Simulation summary

When orthorhombic TaNbAs$_{2}$ (space group Imm2) is calculated with r²SCAN+rVV10, the volume is 17.3 Å³ per atom.
When orthorhombic Nb$_{2}$GaSi$_{3}$ (space group Amm2) is calculated with r²SCAN, the energy of formation is -0.43 eV per atom.
We ran r²SCAN on the (021) surface plane of pseudowollastonite (calcium metasilicate) (space group C2/c) (remark: may be polar) and found that its surface energy is 1.05 J/m².
We ran HSEsol on KCu2ScB2S6 (space group P-3) and found that its net moment is 0.00 μB per atom.
When Nb2In2N (space group P63/mmc) is calculated with r²SCAN, the bulk modulus is 127 GPa.
We ran r²SCAN on Pd3USe4 (space group Pm-3n) and found that its largest atomic moment is 2.52 μB, its magnetisation is 0.17 T, its size of the spin polarisation at Fermi level is 23 % and its lead of parallel spins over the best other order is 13 meV per magnetic atom.
When a rhombohedral Ta$_{3}$AlC$_{2}$(0001) slab (space group R3m) is calculated with r²SCAN, the surface energy is 2.56 J/m².
We ran full matrix elements in PBEsol, on HSE06's bands on cubic ScNiAs (space group F-43m) (carriers: holes) and found that its hole mobility from full matrix elements is 670 cm²/(V s).
When Y2O2Te (space group I4/mmm) is calculated with HSE06, the energy of formation is -3.14 eV per atom.
We ran r²SCAN on monoclinic LiLu$_{2}$AgMg$_{8}$S$_{12}$ (space group Pm) and found that its lattice thermal conductivity along a at 300 K by the Boltzmann equation in r2SCAN is 1.17 W/(m K), its lattice thermal conductivity along b at 300 K by the Boltzmann equation in r2SCAN is 1.62 W/(m K), its lattice thermal conductivity along c at 300 K by the Boltzmann equation in r2SCAN is 0.69 W/(m K), its free path beyond which half of the heat is carried at 300 K by the Boltzmann equation in r2SCAN is 1.9 nm, its mean lattice thermal conductivity with one isotope of each element at 300 K by the Boltzmann equation in r2SCAN is 1.17 W/(m K) and its share of the heat-carrying phonons' scattering that is by four-phonon collisions at 300 K by the Boltzmann equation in r2SCAN is 27.0 %.
We ran r²SCANh on rhombohedral LiMgTiNbO$_{6}$ (space group R3) and found that its calculated least direct gap is 5.17 eV and its density is 4.21 g/cm³.
When Pb2Bi2SnTe2Se2S2 (space group R-3m) is calculated with HSE06 with spin-orbit coupling, the band gap by HSE06 with spin-orbit coupling is 0.36 eV, the inversion energy by HSE06 (negative if inverted) is -0.36 eV and the topological band gap by HSE06 is 0.36 eV.
When a trigonal KSrCu$_{2}$Sb$_{2}$(10-13) slab (space group P-3m1) is calculated with r²SCAN+rVV10, the work function is 3.64 eV.
We ran r²SCAN+rVV10 on monoclinic Hf(TeO$_{3}$)$_{2}$ (space group P2$_{1}$/c) and found that its shear modulus is 26 GPa and its Young's modulus is 59 GPa.
We ran r²SCAN on trigonal K$_{3}$Ba$_{2}$N (space group P-3m1) and found that its density is 2.24 g/cm³, its energy above competing phases is 58 meV/atom, its cohesive energy is 2.14 eV/atom and its states at Fermi level is 0.59 per eV per atom.
We ran HSE06 on Cs2Al2GeTeO9 (space group P21/m) and found that its volume is 15.5 Å³ per atom.
When Mo2B (I4/mcm) is measured, the bulk modulus is 310 GPa (powder, XRD in a diamond anvil cell to 40 GPa). When orthorhombic Mo$_{2}$B (dimolybdenum boride) (space group Cmcm) is calculated with r²SCAN, the bulk modulus is 301 GPa.
We ran r²SCAN+rVV10 on BaZnSb2 (space group I4/mmm) and found that its shear modulus is 27 GPa and its Young's modulus is 66 GPa.
We ran HSE06 on monoclinic Bi$_{10}$Mo$_{3}$O$_{24}$ (space group C2) and found that its volume is 16.1 Å³ per atom.
As measured, BiIrS (P213) has a density of 12.41 g/cm³ (pyrite type, 298 K, ordered, X-ray density). When cubic BiIrS (space group P2$_{1}$3) is calculated with r²SCAN+rVV10, the density is 12.30 g/cm³, the energy above competing phases is -44 meV/atom and the cohesive energy is 4.77 eV/atom.
When a monoclinic Be$_{2}$Si$_{3}$O$_{8}$(20-1) slab (space group C2) is calculated with r²SCAN (remark: may be polar), the surface energy is 2.24 J/m².
When the (100) surface of Y3BiMgSe3 (space group Pm-3m) is calculated with PBEsol, the surface energy is 0.38 J/m².
When InGa5N6 (space group Pmn21) is calculated with HSE06, the lattice thermal conductivity in its best direction at 300 K by the Boltzmann equation in HSE06 is 98.07 W/(m K).
When monoclinic AgGe$_{2}$Br$_{5}$ (space group C2/m) is calculated with r²SCAN+rVV10, the energy of formation is -0.51 eV per atom.
We ran r²SCAN+rVV10 on the (130) surface plane of tetragonal WOF$_{4}$ (tungsten oxide tetrafluoride) (space group I4) and found that its surface energy is 0.17 J/m².
We ran r²SCAN+rVV10 on an orthorhombic ThTe$_{2}$S(110) slab (space group Cmcm) and found that its work function is 5.33 eV.
We ran r²SCANh on rhombohedral YBO$_{3}$ (yttrium borate) (space group R-3c) and found that its net moment is 0.00 μB per atom.
When kesterite-type CZGS is calculated with derived from AMSET without the carriers' screening of phonons (r²SCAN's bands fitted to HSE06's, with spin-orbit coupling), and from the phonons' Boltzmann equation (r²SCAN), the peak figure of merit with holes at 600 K for the lattice scaled from 300 K is 0.37.
When rhombohedral TiNb$_{3}$O$_{6}$ (space group R-3) is calculated with r²SCAN, the volume is 13.1 Å³ per atom.
When AgIn6Se7 (space group R-3) is calculated with PBEsol, the energy of formation is -0.43 eV per atom.
We ran G0W0 with spin-orbit coupling on GaGe2P (space group I-42d) and found that its calculated band gap is 0.99 eV.
When hexagonal NF$_{3}$ (nitrogen(III) fluoride) (space group P6$_{3}$mc) is calculated with the Bethe-Salpeter equation for an X-ray absorption spectrum (on r²SCAN's bands), the cross-section at the first peak of the F K edge by the Bethe-Salpeter equation is 4.81 Mb.